{"formula": "B2 MnPd", "sg": "Pm-3m, No. 221", "case": "(001) plane strained biaxially by -2.4%", "xc": "TM", "remark": "not the ground state; doubtful", "energy relative to the unstrained cell [meV/atom]": 3.142}
{"formula": "hexagonal perovskite Ba5Ta4O15", "case": "ε_biax = +3% in the (0001) plane, all other strains zero", "xc": "DFT-PBEsol", "energy relative to the unstrained cell [meV/atom]": 24.32, "mean in-plane stress, positive in tension [GPa]": 8.565}
{"formula": "In2Al3As5", "sg": "I-4m2", "case": "at 4 GPa", "xc": "DFT-PBEsol", "remark": "without LO-TO splitting", "top optical phonon [cm⁻¹]": 384}
{"formula": "Ga7P2As5", "sg": "R3m", "xc": "DFT (r2SCAN)", "lowest optical phonon at the zone centre (negative if imaginary) [cm⁻¹]": 38.16, "mean lattice thermal conductivity at 300 K [W/(m K)]": 34.23, "lattice thermal conductivity across the c axis at 300 K [W/(m K)]": 36.77, "mean lattice thermal conductivity at 300 K with a single isotope of each element [W/(m K)]": 35.00}
{"formula": "LiNbRhGa", "sg": "F-43m, No. 216", "xc": "DFT (LDA)", "calculated band gap [eV]": 0.38}
{"formula": "Zr4AlC2Sb", "sg": "P-6m2, No. 187", "xc": "hybrid DFT (HSE06)", "energy of formation [eV per atom]": -0.87}
{"formula": "Rb2CsKAg4S4", "sg": "C2/m, No. 12", "case": "(100) plane strained biaxially by -1%", "xc": "hybrid DFT (HSE06)", "longest distance from S to its first shell of neighbours [Å]": 2.534, "strain normal to the (100) plane [%]": 0.659}
{"formula": "chalcopyrite BeSiN2", "sg": "I-42d", "case": "-0.75% biaxial strain in the (100) plane", "xc": "optB86b-vdW", "calculated band gap [eV]": 3.57}
{"formula": "Cr3WCu4Al4", "sg": "I4mm, No. 107", "xc": "hybrid DFT (HSE06)", "calculated band gap [eV]": 0.00}
{"formula": "ordered YP0.25Sb0.75", "sg": "Cmmm, No. 65", "xc": "DFT (r2SCAN)", "bulk modulus [GPa]": 69}
{"formula": "CaMnC2O6", "sg": "R-3", "xc": "evGW@r²SCAN", "calculated band gap [eV]": 7.87}
{"formula": "HfScB4", "sg": "P6/mmm, No. 191", "case": "SL with (m, n) = (2, 2)", "xc": "DFT (r2SCAN)", "density [g/cm³]": 7.408, "mean distance to the nearest neighbour [Å]": 2.046, "lattice constant a [Å]": 3.138, "lattice constant c [Å]": 14.02, "mean distance from Sc to its 12 nearest neighbours [Å]": 2.529, "mean distance from Hf to its 12 nearest neighbours [Å]": 2.512}
{"formula": "KAgSnCl6", "sg": "P312, No. 149", "xc": "DFT (LDA)", "mean electron mass [electron masses]": 0.70}
{"formula": "ZrSi2-type HfGe2", "xc": "HSEsol+SOC", "volume [Å³ per atom]": 17.3, "lab value": "volume = 18.03 Å³/atom (diffraction)"}
{"formula": "Ti3Pt", "sg": "Pm-3n", "case": "+2% biaxial strain in the (111) plane, other dimensions held", "xc": "hybrid DFT (HSE06)", "calculated band gap [eV]": 0.00, "lab value": "unstrained Ti3Pt (A15, Pm-3n): band gap = 0 eV (a metal, no gap)"}
{"formula": "TiV2S4Se2", "sg": "P-3m1, No. 164", "xc": "vdW-DF", "energy of formation [eV per atom]": -1.19}
{"formula": "HgZnTe2", "sg": "P-4m2", "case": "+3% biaxial strain in the (001) plane", "xc": "DFT (r2SCAN)", "energy relative to the unstrained cell [meV/atom]": 8.237, "mean in-plane stress, positive in tension [GPa]": 1.396}
{"formula": "Hf3In3Al2", "sg": "P-62m, No. 189", "xc": "hybrid DFT (HSE06)", "elastic constant C33 [GPa]": 180.6, "elastic constant C44 [GPa]": 100.4, "Poisson's ratio (Hill average)": 0.240, "longitudinal speed of sound in a polycrystal [km/s]": 4.393, "transverse speed of sound in a polycrystal [km/s]": 2.569, "elastic Debye temperature [K]": 309.4}
{"formula": "In2SiBi2", "sg": "C2/m, No. 12", "xc": "DFT-PBEsol", "density [g/cm³]": 8.178, "mean distance to the nearest neighbour [Å]": 2.919, "lattice constant a [Å]": 8.517, "lattice constant b [Å]": 4.935, "lattice constant c [Å]": 13.38, "β of the conventional cell [°]": 102.6}
{"formula": "rock-salt AlN", "xc": "PET-OMAD-S+D3(BJ) (machine-learned potential)", "volume [Å³ per atom]": 8.1, "lab value": "AlN (P63mc): volume = 10.43 Å³/atom (diffraction)"}
{"formula": "Ir2MgAl", "sg": "P4/mmm, No. 123", "xc": "DFT (r2SCAN)", "energy of formation [eV per atom]": -0.76}
{"formula": "ZrGe", "sg": "Cmcm", "case": "-3% biaxial strain in the (001) plane", "xc": "HSE12", "remark": "without LO-TO splitting", "top optical phonon [cm⁻¹]": 276}
{"formula": "Mo6PtGa", "sg": "Pm-3, No. 200", "xc": "hybrid DFT (HSE06)", "calculated band gap [eV]": 0.00}
{"formula": "Mg2Cd2STe3", "sg": "Cm, No. 8", "case": "(001) plane strained biaxially by -3.6%", "xc": "BEEF-vdW", "calculated band gap [eV]": 1.08}
{"formula": "SnGe4C", "sg": "I-4m2, No. 119", "case": "at 1 gigapascals", "xc": "SOGGA", "density of states within about 0.2 eV of the Fermi level [states/eV per atom]": 0.254}
{"formula": "HfTe", "sg": "P-6m2, No. 187", "xc": "optB88-vdW", "energy of formation [eV per atom]": -0.70}
{"formula": "Si7C5", "sg": "P31m", "xc": "DFT-PBEsol", "volume [Å³ per atom]": 11.7}
{"formula": "Ca3AlGa2Si2TaO14", "sg": "C2, No. 5", "xc": "DFT (r2SCAN)", "volume [Å³ per atom]": 12.2}
{"formula": "TaW3Ag2", "sg": "Cmmm, No. 65", "xc": "rVV10", "calculated band gap [eV]": 0.00}
{"formula": "Sn2C3Si3", "sg": "R3m, No. 160", "xc": "DFT (r2SCAN)", "lowest optical phonon at the zone centre (negative if imaginary) [cm⁻¹]": -331.4}
{"formula": "PtPb2", "sg": "Fm-3m", "xc": "hybrid DFT (HSE06)", "calculated band gap [eV]": 0.00}
{"formula": "Hf2Ta3N4", "sg": "P-3m1, No. 164", "case": "fixed Hf2Zr3N4 cell", "xc": "DFT (r2SCAN)", "density of states within about 0.2 eV of the Fermi level [states/eV per atom]": 0.359}